Calculated properties

compound, space group, method, atomic volume [Å³ per atom], experiment
AlB2N3, P3m1, r²SCAN, 7.4, -
AlBP₂, "P4̄m2, #115", AM05, 15.9, -
YScTa₂O₈, "C2, #5", MACE-MPA-0 (machine-learned potential), 12.0, -
Ti₂GeSi₃, "C2, #5", PBEsol, 14.2, -
SiGe₇, "R3, #146", r²SCAN, 20.7, -
PbCaZrTiO₆, "I4̄, #82", SevenNet-l3i5+D3(BJ) (machine-learned potential), 12.7, -
vacancy-ordered double perovskite Rb₂WCl₆, -, LDA, 24.1, "volume 27.42 Å³/atom (293 K, diffraction)"
cubic perovskite CsCdF₃, "Pm3̄m, #221", r²SCAN, 18.1, -
Mn₂AlSb, "P2₁, #4", MACE-MPA-0 (machine-learned potential), 15.2, -
Ta₂O₅, "Pmmn, #59", PBEsol, 13.8, Ta2O5 (Pmmm): volume 12.73 Å³/atom (diffraction)
Li₂PdIn, "F4̄3m, #216", CHGNet 0.3.0 (machine-learned potential), 16.6, -
ThAs, Pm-3m, r²SCAN, 24.3, ThAs (Fm-3m): volume 26.62 Å³/atom (diffraction)
TeO₂, "P2₁2₁2₁, #19", PBEsol, 14.9, volume 15.23 Å³/atom (diffraction)
Si₅C₃, "P4̄3m, #215", optB88-vdW, 13.1, -
TaNbC2, R-3m, PBE, 11.3, -
Cd₄ZnS₅, "Cm, #8", PW91, 25.1, -